DFT results

Compound	Symmetry	Case	Method	Remark	Result	observed
Al₃Co	#63	-	HSE06	-	compression modulus 132 GPa	-
GeTiV	#129	-	PET-OMat-S (machine-learned potential)	-	min. optical phonon freq. at Γ (imag. as negative) 117.7 cm-1	-
NbO	Pm-3m	+0.5% uniaxial strain along [111]	r2SCAN	-	ρλ along the c-axis 11.35 10⁻¹⁶ Ω m²; strain energy 0.301 meV per atom; uniaxial stress (tension positive) 1.555 GPa	-
BaCCsFO₃	#187	-	PBEsol	-	G_Hill 17.02 GPa; Young's modulus (Voigt–Reuss–Hill average) 44.86 GPa; C11 70.58 GPa; C12 34.01 GPa; C13 20.66 GPa	-
Cu₂MgPbTe₄	#121	-	r2SCAN	-	enthalpy of formation -0.34 eV atom⁻¹	-
Al₄N₃P	#8	sheared by +1.5% between the [010] and [100] axes	PBEsol	without LO-TO splitting	highest Γ-point phonon frequency 641 cm-1	-
MgS₃Si	#148	-	rVV10	-	atomic volume 18.3 A^3/atom	-
TiZr₂	#139	-	PBEsol	doubtful: it relaxed to a cell whose proportions differ from the given one's by over 8%	atomic volume 20.4 A^3/atom	-
cotunnite HfO2	Pnma	-	HISS	-	atomic volume 9.8 A^3/atom	HfO2 (P21/c): volume = 11.53 Å³/atom (diffraction)
Ba₂GePd	#160	-	r2SCAN	-	lattice parameter a 4.533 Å; lattice parameter c 26.80 Å; theoretical density 4.739 g/cc; ⟨dNN⟩ 2.978 Å	-
AlMnNiRu	#216	-	AM05	-	atomic volume 12.4 A^3/atom	-
cooperite (PtS)	-	uniaxially strained by -0.5% along [100]	rev-vdW-DF2	-	atomic volume 18.9 A^3/atom	unstrained PtS (P42/mmc): volume = 18.36 Å³/atom (diffraction)
Rb2NaInBr4	P2/m	-	r2SCAN	-	average distance from the Na site to its 6 nearest neighbors 3.138 Å	-
CoMo	#221	-	EAM (force field)	not the ground state	atomic volume 13.7 A^3/atom	-
CHf₂N₄	#164	-	PBEsol	-	orientationally averaged effective hole mass (harmonic average) 1.341 m_0; G_Hill 33.15 GPa; Young's modulus (Voigt–Reuss–Hill average) 93.62 GPa; C11 234.7 GPa; C12 165.4 GPa	-
Co₂RhSnY₂	#12	-	PET-OMat-S (machine-learned potential)	-	G_Hill 43.67 GPa; Young's modulus (Voigt–Reuss–Hill average) 116.4 GPa; ν_VRH 0.333; aggregate compressional wave velocity VP 4.672 km s⁻¹; shear sound speed (polycrystalline) 2.340 km s⁻¹; Debye temperature derived from elastic moduli 298.5 K	-
AuLiSrZr	#216	-	PBEsol	-	atomic volume 22.8 A^3/atom	-
As₄MnRu	#10	-	RPA@PBEsol	doubtful: it includes the strain energy of another functional's geometry	enthalpy of formation -0.35 eV atom⁻¹	-
CO₃Ta₄	#221	-	TM	-	calculated band-gap energy 0.00 eV	-
Mo₅VW₂	#139	-	PBEsol	-	atomic volume 15.1 A^3/atom	-
ordered Sn₀.₅Ge₂.₅N₄	#216	biaxially strained by +1.6% in the (001) plane, cell otherwise fixed	r2SCAN	-	calculated minimum direct band gap 1.839 eV	-
Cd₂HgMg₃S₆	#12	-	r2SCAN	-	average electron effective mass 0.29 m_0	-
Sr2RuRhFe2Si4	C222	-	MACE-MPA-0 (machine-learned potential)	-	G_Hill 55.06 GPa; Young's modulus (Voigt–Reuss–Hill average) 133.9 GPa; ν_VRH 0.216; aggregate compressional wave velocity VP 5.192 km s⁻¹; shear sound speed (polycrystalline) 3.123 km s⁻¹; Debye temperature derived from elastic moduli 394.2 K	-
Al₂AsGaP₂	#156	external pressure of 1 GPa	PBEsol	-	atomic volume 20.9 A^3/atom	-
ScYTa2O8	P2	-	HSE06	-	calculated band-gap energy 5.90 eV	-
GeLiNaPbS₄	#82	-	PET-OMat-S (machine-learned potential)	doubtful: the cell and its end members may not have kept one structure	alloy formation enthalpy from the I4̄2m parent compounds Li₂PbGeS₄ and Na₂PbGeS₄ 1.174 meV per atom	-
MgZn2O3	Immm	-	HLE17	-	calculated band-gap energy 1.25 eV	MgZn2O3 (alloy, P63mc): band gap = 3.99 eV (film, optical transmission)
ClCsF	#139	-	LDA	-	atomic volume 25.8 A^3/atom	-
Rb2ZnCl4	I4/mmm	-	PBEsol+D3(BJ)	-	min. optical phonon freq. at Γ (imag. as negative) 58.53 cm-1	-
ordered K₀.₅Na₀.₅AgC₂N₂	#10	external pressure of 6 GPa	PET-OMat-S (machine-learned potential)	without LO-TO splitting	highest Γ-point phonon frequency 2191 cm-1	-
As₂In₃N	#156	uniaxially strained by +3% along [0001]	PBEsol	-	lattice parameter a 3.992 Å; lattice parameter c 10.38 Å; theoretical density 5.891 g/cc; ⟨dNN⟩ 2.408 Å; shortest As–neighbor distance in the first coordination shell 2.572 Å; maximum distance from As to its first-shell neighbors 2.700 Å	-
CGaW₂	#194	external pressure of 3 GPa	AM05	-	atomic volume 12.8 A^3/atom	-